First-principles data

Experiment gives unstrained InN (P63mc) a volume of 15.39 Å³/atom (diffraction).
Q: What does GGA-PBE give for cubic indium mononitride ([110] axis strained uniaxially by +3%)?
A: The volume is 16.5 Å³ per atom.

Task: estimate the r²SCAN result for tetragonal Hf2TiN3 (I4/mmm) (remark: doubtful: it includes the strain energy of another functional's geometry).
Answer: energy of formation -1.98 eV per atom

Task: estimate the LDA result for B1 hafnium(IV) carbide (remark: without LO-TO splitting).
Answer: top optical phonon 461 cm⁻¹

Task: estimate the optB88-vdW result for La2AgPbSi2 (Imm2) (remark: doubtful: it includes the strain energy of another functional's geometry).
Answer: energy of formation -0.39 eV per atom

Task: estimate the r2SCANh result for cubic In4AsN3 (P-43m) (uniaxial [111] strain of +2.25%, laterally clamped) (remark: doubtful: the k-mesh, or the interpolation on it, may be too coarse).
Answer: computed smallest direct gap 0.252 eV

Q: What does r²SCAN give for CsCl-type MgPd (Pm-3m) ([001] axis strained uniaxially by +1%)?
A: The density of states within about 0.2 eV of the Fermi level is 0.406 states/eV per atom, the energy relative to the unstrained cell is -0.219 meV/atom and the uniaxial stress, positive in tension is -0.944 GPa.

As measured, Mn3Ge (D0_22, I4/mmm) has a saturation moment per atom of 0.23 μB (298 K, composition Mn3.4Ge).
Q: What does GGA-PBE give for cubic Mn3Ge (Pm-3m)?
A: The net moment is 1.32 μB per atom.

Q: What does LDA give for cubic MnCu3 (Pm-3m) (remark: not the ground state)?
A: The energy of formation is 0.25 eV per atom.